First-principles data

## Ga2SiS (space group #122)
G0W0@r2SCAN (with r2SCAN's spin-orbit coupling added) results
computed spin-orbit-corrected G0W0 minimum direct gap: 2.32 eV
computed energy of the minimum direct gap above E_g in G₀W₀ with SO coupling: 0.08 eV

## CaTa2N4 (space group #63)
r2SCAN results
mass per unit volume: 9.14 g cm⁻³
signed distance to the hull of all other phases (positive above): -32 meV/atom
cohesive energy per atom: 6.70 eV atom⁻¹

## (101)-oriented LaYO3 surface (space group #73)
r2SCAN results
surface formation energy: 1.1 J/m2

## Ta3N5 (space group Cmcm), (110) surface
r2SCAN results
surface formation energy: 1.2 J/m2

## NiAs-type TiSe (space group P63/mmc)
r2SCAN results
mean atomic volume: 18 A^3/atom
lab value: volume 17.06 Å³/atom (diffraction)

## Suzuki phase Li6MgBr8
r2SCAN+rVV10 results
mass per unit volume: 3.63 g cm⁻³
signed distance to the hull of all other phases (positive above): 0 meV/atom
cohesive energy per atom: 3.29 eV atom⁻¹

## SiSe (space group #62)
HSE06+D3 results
total magnetic moment per atom: 0.0 Bohr magnetons per atom

## NbV2O6 (space group #1), neutral Va_V, under vanadium-rich conditions
r2SCAN+U results
formation enthalpy: 4.8 eV

## (42-1)-oriented Ni5B2 surface (space group #15), spin-unpolarized
PBEsol results
surface formation energy: 2.8 J/m2

## (010)-oriented HgCd2Te3 surface (space group #9)
the study of adsorption in HSE06 (starting from r2SCAN+rVV10's structures) results
HSE06 adsorption energy of O: 2.44 eV
HSE06 adsorption energy of S: 0.82 eV
HSE06 adsorption energy difference ΔE_O* − ΔE_S*: 1.63 eV

## ordered Sr0.5Ca0.5Au (space group #51)
r2SCAN results
total magnetic moment per atom: 0.0 Bohr magnetons per atom

## CdGe2O5 (space group #2)
a fit to the RPA's screening (on r2SCAN's bands) results
reciprocal screening length: 1.44 Å⁻¹

## Zr2PdGe (space group #11)
r2SCAN+rVV10 results
mean atomic volume: 19 A^3/atom

## Ag16Hg8CrSn7Se8S24 (space group #8)
r2SCAN+rVV10 results
mean atomic volume: 25 A^3/atom

## Li4Sr3Ge2N6 (space group C2/m)
r2SCAN results
ΔE_f: -0.7 eV atom⁻¹

## Mg2ZnS3 (space group #9)
r2SCAN+rVV10 results
ΔE_f: -1.4 eV atom⁻¹